Simulation summary

Q: What does r2SCAN+U give for manganosite (MnO)?
A: The calculated band gap is 2.1 eV.
In experiments on MnO (Fm-3m), the band gap is 3.7 eV.

Q: What does TASK give for Na2CdGe2Se6 (space group Cc) (on the r2SCAN+rVV10 structure)?
A: The calculated Eg^dir is 2.51 eV.

Q: What does r2SCAN+U+rVV10, with HSE06's ε∞ give for CoBr2 (space group P-3m1)?
A: The static dielectric constant κ is 6.

Task: estimate the LDA result for GdFeO3 perovskite.
Answer: cell parameter a 5.382 angstrom, lattice parameter b 7.308 angstrom and cell parameter along the c axis 5.090 angstrom
As measured, it has a = 5.608, b = 7.668, c = 5.349 Å (powder XRD, on the paper's own axes).